sodium lanthanum hafnium oxide NaLaHf$_2$O$_6$ (space group No. 123) by PBE (remark: doubtful) => directionally averaged hole effective mass (harmonic mean) 1.648 m_0
hafnium tin sulfide HfSn$_3$S$_8$ (space group No. 12) by MACE-MPA-0+D3(BJ) (machine-learned potential) (remark: without LO-TO splitting) => highest Γ-point phonon frequency 333 cm-1
ordered Cd$_{0.5}$Zn$_{0.5}$Se$_{0.5}$Te$_{0.5}$ (space group No. 160), (0001)-plane biaxial strain: +0.8% by PBE => computed band gap E$_g$ 0.63 eV
indium gallium aluminum nitride InGa$_3$Al$_2$N$_6$ (space group No. 8), (001)-plane biaxial strain: -1.5% by PET-OMat-S (machine-learned potential) => mean atomic volume 11.8 Å^3/atom
molybdenum phosphide (space group No. 194), +3% (10-10) biaxial strain, out-of-plane dimension fixed by LDA => electronic DOS in a window of about ±0.2 eV centered on the Fermi energy 0.469 states/eV per atom
ordered Mg$_{0.375}$Cd$_{0.375}$Zn$_{0.25}$O (space group No. 25) by PBE => electron band mass 0.19 m_0
PtSSe, sheet by LDA => electronic DOS in a window of about ±0.2 eV centered on the Fermi energy 0.806 states/eV per atom
gamma-dicalcium silicate (space group No. 62) by PBEsol => electron band mass 0.54 m_0
InSbTe3 (space group R3m), +2% uniaxial strain along [11-20] by PBE+D3(BJ) => mean transverse normal strain -0.720 %
cadmium cobalt oxide CdCo$_3$O$_4$ (space group No. 221) by PBE (remark: not the ground state; doubtful: it includes the strain energy of another functional's geometry) => E$_f$ -0.46 eV atom⁻¹
ordered Cd$_{0.25}$Hg$_{0.25}$Zn$_{0.5}$S (space group No. 156), (0001)-plane biaxial strain: +1% by r2SCAN => a-axis lattice constant 4.009 Å, unit cell dimension c 26.24 Å, ρ$_{calc}$ 5.199 g/cm^3, avg. NN distance r$_{NN}$ 2.405 Å, shortest Cd nearest-neighbour distance 2.513 Å, longest Cd bond length in the first coordination shell 2.540 Å
TaW$_3$C$_2$N$_2$ (space group No. 25) by PBEsol => computed band gap E$_g$ 0.00 eV
cadmium zinc sulfide CdZn$_2$S$_3$ (space group No. 186) by Stillinger-Weber (force field) => C$_{44}$ 27.79 GPa
TiSn$_3$S$_4$Se$_4$ (space group No. 8) by PBEsol => mean atomic volume 24.0 Å^3/atom
PtPdAuCd intermetallic (space group No. 10) by PBEsol => electronic DOS in a window of about ±0.2 eV centered on the Fermi energy 0.494 states/eV per atom, average v$_F$ 5.842 10⁵ m/s
vanadium niobium sulfide VNbS$_4$ (space group No. 187), (0001)-plane biaxial strain: -1.2% by HSEsol => net magnetic moment μ 0.33 μB/atom
yttrium indium nitride Y$_3$In$_2$N$_5$ (space group No. 166) by MACE-MPA-0 (machine-learned potential) => E$_f$ -0.93 eV atom⁻¹
Pb$_3$Hg$_3$S$_2$Se$_4$ (space group No. 99) by r2SCAN => E$_f$ -0.35 eV atom⁻¹
Ni3TeO6 (space group R3) by PBEsol (remark: not the ground state) => net magnetic moment μ 0.60 μB/atom
ZnGeTe$_2$ (space group No. 166) by PBE => electronic DOS in a window of about ±0.2 eV centered on the Fermi energy 0.307 states/eV per atom, average v$_F$ 6.914 10⁵ m/s
BaHfAsBi (space group No. 160), in the BaHfSbBi lattice by PBE => electronic DOS in a window of about ±0.2 eV centered on the Fermi energy 0.265 states/eV per atom, average v$_F$ 4.936 10⁵ m/s
NiBi$_2$SiO$_6$ (space group No. 146) by PBE+U => electron band mass 0.60 m_0
LaZn intermetallic (space group No. 221) by PBEsol => electronic DOS in a window of about ±0.2 eV centered on the Fermi energy 0.997 states/eV per atom, average v$_F$ 4.431 10⁵ m/s, G$_H$ 27.27 GPa, modulus of elasticity (Hill average) 69.90 GPa, C$_{11}$ 73.99 GPa, C$_{12}$ 42.99 GPa
rocksalt cesium iodide, (001)-plane biaxial strain: +1.5% by MACE-MPA-0 (machine-learned potential) (remark: without LO-TO splitting) => highest Γ-point phonon frequency 69 cm-1; vs observed: unstrained CsI (Pm-3m): highest zone-centre phonon = 63.7 cm⁻¹ (give or take 1.7)